According to MACE-MPA-0 (machine-learned potential), InBSb2 [R3m] has a frequency of the lowest Γ-point optical mode (negative values denote imaginary frequencies) of 52.99 cm⁻¹.
According to DFT (r2SCAN), trigonal ordered In0.5Al0.5Sb [P3m1] (-1% axial strain in the [11-20] direction) has a conduction-band effective mass of 0.08 m_0.
At the rev-vdW-DF2 level, SnNbMoSe6 [P3m1] (at 2 GPa) shows an a of 3.543 Å, a c-axis length of 17.88 Å, a density ρ of 6.676 g cm⁻³, an avg. NN distance r_NN of 2.620 Å, a shortest Sn–X distance (X in the first shell) of 2.659 Å and a distance from Sn to its farthest first-shell neighbor of 2.664 Å.
At the HSE06@PBE level, Ga8Te2Se3S3 [P3m1] shows a theoretical band gap E_g of 0.73 eV.
According to PET-OMat-S (machine-learned potential), orthorhombic CuSnO2 [Imma] has a volume of 18.5 Å3/atom.
At the DFT (PBEsol) level, K3Na3Li6As4 [Cm] shows an enthalpy of formation of -0.43 eV atom⁻¹.
In the lab, InP (F-43m) shows a volume of 25.41 Å³/atom (diffraction). At the PET-MAD-S 1.6+D3(BJ) (machine-learned potential) level, ZB InP shows a volume of 25.4 Å3/atom.
According to DFT (PBE), MgZnTe2 [P-4m2] (+0.8% biaxial strain in the (110) plane) has a conduction-band effective mass of 0.12 m_0.
At the DFT (PBEsol) level, cubic CsBiO3 [Pm-3m] (-1.6% axial strain in the [001] direction) shows a volume of 16.2 Å3/atom.
At the DFT (PBE) level, hexagonal LuFe2C [P6_222] shows a net spin moment of 0.65 Bohr magnetons per atom.
According to DFT (PBEsol), orthorhombic TaW [Cmmm] (-3.6% (100) biaxial strain) (remark: without LO-TO splitting) has a highest optical phonon frequency at Γ of 219 cm⁻¹.
According to MS2, monoclinic HgZn5Te6 [Cm] has a hole conductivity effective mass (directional harmonic mean) of 0.186 m_0.
According to PBE+D3(BJ), orthorhombic ordered Sr0.25Ca0.75Si2 [C222] (uniaxial ε_[010] = -3.6%, ε_⊥ = 0) has an electronic DOS in a window of about ±0.4 eV centered on the Fermi energy of 0.288 states/eV per atom.
At the DFT (PBE) level, orthorhombic PtGe2 [Pnnm] (sheared by +1.5% between the [010] and [100] axes) shows an avg. NN distance r_NN of 2.532 Å, a shortest Ge–X distance (X in the first shell) of 2.523 Å and a distance from Ge to its farthest first-shell neighbor of 2.575 Å.
According to SevenNet-0 (machine-learned potential), monoclinic Cd7SSe2Te4 [Cm] (+1.6% biaxial strain in (001), no Poisson relaxation) has a strain energy E_s of 3.910 meV/atom and a mean in-plane stress (negative in compression) of 1.158 GPa.
According to PET-OMat-S (machine-learned potential), cubic TiCo [Pm-3m] has a largest normal-mode wavenumber at the simulation cell's Brillouin-zone center of 263.7 cm⁻¹.
According to PBE+D3(BJ), monoclinic ZrSeTe [Pm] has an enthalpy of formation of -1.10 eV atom⁻¹.
According to DFT (PBEsol), orthorhombic ordered Hf0.75Ti0.25O2 [Immm] (+1.5% (001) biaxial strain) has a volume of 12.1 Å3/atom.
Experiment gives unstrained SrB2SnO6 (R-3) a = 4.941, c = 16.768 Å (diffraction). At the DFT (PBE) level, dolomite-type SrB2SnO6 [R-3] (+3% biaxial strain in the (0001) plane) shows an a of 5.150 Å, a c-axis length of 16.53 Å, a density ρ of 4.251 g cm⁻³, an avg. NN distance r_NN of 1.589 Å, a shortest O–X distance (X in the first shell) of 1.396 Å and a distance from O to its farthest first-shell neighbor of 1.396 Å.
At the DFT (PBE) level, tetragonal HfWO5 [I4mm] (P = 4.5 GPa) shows a volume change of -3.480 %.
At the PET-OMat-S (machine-learned potential) level, MoCoCdAl9 [P-6m2] shows a frequency of the lowest Γ-point optical mode (negative values denote imaginary frequencies) of -63.49 cm⁻¹.
According to DFT (PBE), monoclinic In6PAs2Sb3 [Cm] (+0.5% (100) biaxial strain) has an electronic DOS in a window of about ±0.4 eV centered on the Fermi energy of 0.435 states/eV per atom, a strain energy E_s of 0.060 meV/atom and a mean in-plane stress (negative in compression) of 0.358 GPa.
At the WC level, rhombohedral LaBiAl2O6 [R32] shows a theoretical band gap E_g of 2.54 eV.
According to WC, hexagonal NaPt3C [P6/mmm] has an electronic DOS in a window of about ±0.2 eV centered on the Fermi energy of 0.203 states/eV per atom.